Calculated properties

Crystal	Space group	Case	Theory	Remark	Result	experimental value
platinum sesquisulfide (Pt2S3)	R-3m	neutral vacancy on the S sublattice (site 3 of 3), 40-site supercell, μ_Pt at the Pt-rich limit	r2SCAN+rVV10	-	ΔEf 1.06 eV	-
CdZn5S3Se3	R3	-	HSE06	-	calculated widest gap in the density of states around EF 2.256 eV; calculated electronic gap between occupied and empty levels 2.256 eV	-
hafnium disulfide (HfS2)	C2/m	-	RS-DDH	-	calculated Eg 1.85 eV	HfS2 (P-3m1): band gap 1.7 eV
Au2SnBi	P-6m2	-	r2SCAN+SOC	doubtful: it includes the strain energy of another functional's geometry	heat of formation -0.04 eV per atom	-
GaAlNSb (010) surface	Cc	film thickness 7.5 Å	PBEsol	-	EA 3.93 eV	-
MgCd3STe3	P3m1	(11-20) surface, 6.7 Å film	HSE06	-	surface energy per unit area 0.23 J/m2	-
anticotunnite lithium oxide (001) surface	-	film thickness 5.8 Å	HSE06	-	mean distance to the closest neighbouring atom 1.846 angstrom; distance between the top and bottom atomic planes of the slab 4.660 angstrom; closest atom–atom distance 1.794 angstrom	-
chalcopyrite zinc germanium phosphide	-	As dopant on a Zn site, 1/8 substitution	r²SCAN	-	cell parameter a 5.503 angstrom; cell length c 10.71 angstrom; average distance from the impurity site to the 4 nearest atoms 2.505 angstrom; change in average atomic volume 1.856 %	-
LiCuZnHfS4	P222	-	LDA	-	hole eff. mass (directional harmonic avg.) 1.229 m_e; Hill-averaged shear modulus GH 15.83 GPa; VRH-averaged elastic modulus E 44.21 GPa; maximum zone-centre vibrational frequency of the computational cell 435.9 cm⁻¹; νH 0.396; isotropic aggregate VP 4.395 km/s	-
Ca4Al6O13	I-43m	H substituting for O (3-fold site), 1 in 26	optB86b-vdW	doubtful	net magnetic moment of the simulation cell (spin only) 0.405 Bohr magnetons; maximum local spin moment 0.014 Bohr magnetons	-
Sr6RhSb2	-	(10-10) film, about 8 Å thick (on the ordered crystal's own axes), with Na for the outermost Sr	PBEsol	-	workfunction 2.47 eV	-
Sc3GaN4	Pmmm	Si dopant on a N site (site 4 of 5), 6.25% Si-doped	r²SCAN	-	cell parameter a 3.218 angstrom; unit cell dimension b 4.385 angstrom; cell length c 13.61 angstrom; average distance from the impurity site to the 6 nearest atoms 2.597 angstrom; change in average atomic volume 9.671 %	-
Ga2Al3P4As (010) surface	Imm2	film thickness 3.9 Å	r²SCAN	-	surface energy per unit area 0.75 J/m2	-
MgV2O4	I41/amd	Na substituting for Mg, 1 in 4	r2SCAN+D3(BJ)-ATM	not the ground state	electronic density of states near the Fermi level (within about 0.4 eV) 0.449 states/eV per atom; spin polarization near EF 99.62 %; net magnetic moment of the simulation cell (spin only) 15 Bohr magnetons; maximum local spin moment 1.534 Bohr magnetons	-
BaSrMgHgN	Pmmm	-	PBEsol	-	density 6.066 g/cm3; mean distance to the closest neighbouring atom 2.621 angstrom; cell parameter a 4.151 angstrom; unit cell dimension b 5.491 angstrom; cell length c 16.72 angstrom; average bond length from Hg to its 8 closest atoms 3.458 angstrom	-
La3Pd2CuAl3 (10-10) surface	P-62m	film thickness 6.3 Å	PBEsol	-	surface energy per unit area 1.21 J/m2	-
InBP2	P3m1	(11-20) surface, 5.4 Å film	r²SCAN	-	ionization energy 4.98 eV	-
Au3Ag8	C2/m	-	EAM (force field)	-	B0 115 GPa	-
Zr2B	C2/m	-	mBEEF	-	heat of formation -0.45 eV per atom	-
cubic BaFeO3	Pm-3m	Zr dopant on a Ba site, 1/8 substitution	HSE06	-	electronic density of states near the Fermi level (within about 0.4 eV) 0.090 states/eV per atom; net magnetic moment of the simulation cell (spin only) 34 Bohr magnetons; maximum local spin moment 3.754 Bohr magnetons	-
paramontroseite VO2	Pnma	-	LDA+U	-	electronic density of states near the Fermi level (within about 0.4 eV) 0.389 states/eV per atom; spin polarization near EF 100 %; maximum local spin moment 1.142 Bohr magnetons	-
stannite-type Cu2CdSiTe4	-	Cl dopant on a Te site, 1/16 substitution	r2SCAN+D3(BJ)	-	net magnetic moment of the simulation cell (spin only) 1 Bohr magnetons; maximum local spin moment 0.298 Bohr magnetons	-
Ca2LaN2 (11-20) surface	R-3m	film thickness 7.4 Å	r2SCAN+SOC	doubtful	workfunction 2.05 eV	-
kotoite-type Mn3B2O6	-	Se dopant on an O site (site 1 of 2), 1/24 substitution	r²SCAN	not the ground state	substitution energy 5.17 eV	-
zirconium disulfide (ZrS2)	R-3m	-	HISS	-	calculated Eg 2.15 eV	ZrS2 (P-3m1): band gap 1.82 eV
rock-salt GaN	Fm-3m	W substituting for Ga, 1 in 16	r²SCAN	-	cell parameter a 4.242 angstrom; average distance from the impurity site to the 6 nearest atoms 2.173 angstrom; change in average atomic volume 1.801 %	-
MgZn2S2Te	Imm2	(100) surface, 8.0 Å film	HSE06	-	calculated minimum direct energy gap 2.636 eV	-
Hf3Ta2Ge3	P6_3/mcm	As dopant on a Ge site, 1/12 substitution	r²SCAN	-	substitution energy -0.11 eV	-
WMo3Se8	Cm	-	rev-vdW-DF2	-	density 7.431 g/cm3; mean distance to the closest neighbouring atom 2.540 angstrom; cell parameter a 13.15 angstrom; unit cell dimension b 3.307 angstrom; cell length c 11.46 angstrom; conventional unit cell angle β 98.35 deg	-
BaMg4Ge3	P4/mmm	neutral native Ba interstitial, supercell size: 32 atoms	PBEsol	-	electronic density of states near the Fermi level (within about 0.4 eV) 0.217 states/eV per atom	-
Sc5In2Al	Fmmm	Zn dopant on an Al site, 1/4 substitution	vdW-DF3-opt2	-	electronic density of states near the Fermi level (within about 0.4 eV) 1.217 states/eV per atom	-
LaPdGeN	P4/nmm	-	PBEsol	-	c33 255.5 GPa; c44 66.47 GPa; νH 0.329; isotropic aggregate VP 4.984 km/s; vt (polycrystal) 2.519 km/s; Debye temperature ΘD from the average sound velocity 326.2 K	-